Simulation summary

## SnGeSb2Te5 (No. 160), ε_biax = -3.6% in the (0001) plane
rev-vdW-DF2 results
atomic volume: 31 Å³ per atom

## AlB7N8 (No. 8), pressure: 4 GPa
PET-OMat-S+D3(BJ) (machine-learned potential) results
atomic volume: 8 Å³ per atom

## Al5BP6 (No. 156)
PBEsol results
atomic volume: 19 Å³ per atom

## Hf2P3I3 (No. 6), ε_biax = +2% in the (001) plane
rev-vdW-DF2 results
atomic volume: 31 Å³ per atom

## MnCoPt2 (No. 47), -2.4% strain applied along the [100] axis
PET-OMat-S (machine-learned potential) results
atomic volume: 13 Å³ per atom

## WZ GaAs, ε_biax = -1.5% in the (0001) plane
MACE-MPA-0 (machine-learned potential) results
atomic volume: 23 Å³ per atom
experimental value: unstrained GaAs (F-43m): volume 22.59 Å³/atom (diffraction)

## LuNiSn4 (No. 65)
PBE results
atomic volume: 23 Å³ per atom

## H2CdSnO4 (No. 6)
MACE-MPA-0 (machine-learned potential) results
atomic volume: 11 Å³ per atom

## ordered Nb0.5Ta0.5 (No. 123)
PET-OMat-S (machine-learned potential) results
atomic volume: 19 Å³ per atom

## CoNiPAs (No. 25)
r2SCAN results
atomic volume: 13 Å³ per atom

## LiInO2 (No. 123), pressure: 15 GPa
rev-vdW-DF2 results
atomic volume: 10 Å³ per atom

## LiH2AlCO5 (No. 74)
MACE-MPA-0 (machine-learned potential) results
atomic volume: 9 Å³ per atom

## GeSb2Te4 (No. 119), pressure: 1.5 GPa
PET-OMat-S (machine-learned potential) results
atomic volume: 31 Å³ per atom

## NiAgCu (No. 107), pressure: 3 GPa
LDA results
atomic volume: 12 Å³ per atom

## RuCoNi2Al5 (Pmm2), at 16 GPa
PBEsol results
atomic volume: 13 Å³ per atom

## ScAlIn2N4 (P2/m), +1% biaxial strain in the (001) plane
PBE results
atomic volume: 12 Å³ per atom

## ordered SnS1.75Se0.25 (No. 160), ε_biax = -1.6% in the (10-10) plane
LDA results
atomic volume: 22 Å³ per atom

## Sr2BiTaO6 (No. 123), pressure: 3 GPa
PBE results
atomic volume: 15 Å³ per atom

## Sc2InAlN4 (No. 47), pressure: 20 GPa
LDA results
atomic volume: 10 Å³ per atom

## Cu2ZnZrSe4 (No. 121)
PBE results
atomic volume: 24 Å³ per atom

## Mo3ReS5Se3 (No. 6), +2% strain applied along the [010] axis
GFN1-xTB (tight binding) results
remark: doubtful: it relaxed to a cell whose proportions differ from the given one's by over 8%
atomic volume: 19 Å³ per atom

## Cs2Te (No. 62)
MACE-MPA-0 (machine-learned potential) results
atomic volume: 54 Å³ per atom

## RbRu4O8 (I4/m), +2.4% biaxial strain in the (001) plane
PET-OMAD-S (machine-learned potential) results
atomic volume: 12 Å³ per atom

## In2Al4As4BiP (No. 156), pressure: 4.5 GPa
PBEsol results
atomic volume: 24 Å³ per atom

## TaNbIn2Se4 (No. 187), pressure: 1.5 GPa
PBEsol results
atomic volume: 22 Å³ per atom

## In2GaAlP4 (No. 1), P1 configuration, 58% heteroatomic pairs
SevenNet-l3i5+D3(BJ) (machine-learned potential) results
atomic volume: 23 Å³ per atom

## Ga2S2Te (I41md)
PET-OMat-S+D3(BJ) (machine-learned potential) results
atomic volume: 25 Å³ per atom

## SbBiN2O (No. 9)
LDA results
atomic volume: 16 Å³ per atom

## In2AlSb3 (No. 9)
MACE-MPA-0+D3(BJ) (machine-learned potential) results
atomic volume: 33 Å³ per atom

## ordered CdS0.2Se0.8 (No. 160)
LDA results
atomic volume: 27 Å³ per atom

## Ga2AlP3 (No. 156)
PET-OMat-S (machine-learned potential) results
atomic volume: 21 Å³ per atom

## TiSiO4 (No. 113)
PBE results
atomic volume: 9 Å³ per atom